First-principles data

Formula  Symmetry  System  Functional  Remark  Result  experimental value
cassiterite (SnO2)  -  +1% biaxial strain in the (001) plane  DFT (LDA)  doubtful  energy relative to the unstrained cell 2.019 meV/atom  -
monoclinic H2CdTiO4  #6  -  MACE-MPA-0 (machine-learned potential)  -  shear modulus (Hill average) 48.05 GPa; Young's modulus (Hill average) 123.1 GPa  -
monoclinic YSc3Al2N6  #5  -  DFT-PBEsol  -  hole mass (harmonic mean over directions) 0.398 m_e  -
orthorhombic CsGeI2Br  #47  +2% biaxial strain in the (001) plane  DFT-PBEsol  without LO-TO splitting  top optical phonon 140 cm-1  -
tetragonal Na2TaNbO6  #123  -1.5% biaxial strain in the (001) plane  DFT-PBE  -  computed smallest direct gap 2.110 eV  -
tetragonal FeCo2Ni  #99  -  PET-OMat-S (machine-learned potential)  -  lowest optical phonon at the zone centre (negative if imaginary) 134.7 cm⁻¹  -
demicheleite-(Br) (BiSBr)  -  -  r²SCAN+D3(BJ)  -  computed band gap 2.3 eV  band gap = 1.95 eV (experimental value quoted from Springer Materials)
bcc Fe  Im-3m  -  DFT-r2SCAN  -  net moment 2.5 μB/atom  saturation moment per atom = 2.2 μB (bcc, 0 K)
CsCl-type MgAg  -  -  LDA (VWN)  -  density of states within about 0.2 eV of the Fermi level 0.279 states/eV per atom; mean Fermi velocity 12.75 10⁵ m/s  -
WTiS2Te2  -  isolated sheet  DFT-HSE06  doubtful: this k-mesh is coarse for a metal  work function 4.9 eV  -
rhombohedral AsSb3Se2Te4  #160  -  PBE+D3(BJ)  -  energy of formation -0.1 eV/atom  -
NbTa3O8  C2/m  -  DFT-PBEsol  doubtful: the average over energy may be far from the value at the Fermi level itself, and can even change the other way  density of states within about 0.4 eV of the Fermi level 0.417 states/eV per atom  -
hexagonal Ge2SiC  #187  at 4 GPa  rev-vdW-DF2  -  change in volume -16.70 %  -
KNO3  Pmmn  started as P21/c  DFT-PBE  -  volume 15 Å³/atom  KNO3 (R3m): volume = 15.04 Å³/atom (123 K, diffraction)
orthorhombic Ga2AsCl  #31  +1% biaxial strain in the (001) plane  HSE06@PBE  -  computed band gap 1.4 eV  -
tetragonal RbLiSr2Cl6  #123  at 3 GPa  RPBE  doubtful  hole mass (harmonic mean over directions) 2.815 m_e  -
AgCuSn2  P4mm  -  PET-OMat-S (machine-learned potential)  doubtful: it includes the strain energy of another functional's geometry  energy of formation 0.1 eV/atom  -
monoclinic InGa3As2Sb2  #6  -2% biaxial strain in the (001) plane  DFT-PBEsol  -  longest distance from Sb to its first shell of neighbours 2.775 Å; strain normal to the (001) plane 1.329 %  -
orthorhombic TiPdAlAs  #31  +1.6% uniaxial strain along [010]  DFT-PBE  -  longest distance from As to its first shell of neighbours 2.859 Å; mean transverse strain -0.502 %  -
rhombohedral Sb2Te3  #166  -  r²SCAN+rVV10  without LO-TO splitting  top optical phonon 173 cm-1  highest zone-centre phonon = 165 cm⁻¹ (rhombohedral, Raman spectroscopy)
trigonal In4Se3S  #156  -  r²SCAN+D3(BJ)  -  bulk modulus 29 GPa  -
alpha-MoSi2  I4/mmm  -  CHGNet 0.3.0 (machine-learned potential)  -  elastic Debye temperature 362.9 K  Debye temperature = 759 K (single crystal, from elastic constants, from pulse-echo elastic constants at room temperature)
orthorhombic AlSc3N4  #47  -  DFT-PBEsol  -  energy of formation -1.8 eV/atom  -
KLiNb2O6  R3  -  MACE-MPA-0 (machine-learned potential)  -  lowest optical phonon at the zone centre (negative if imaginary) 131.9 cm⁻¹  -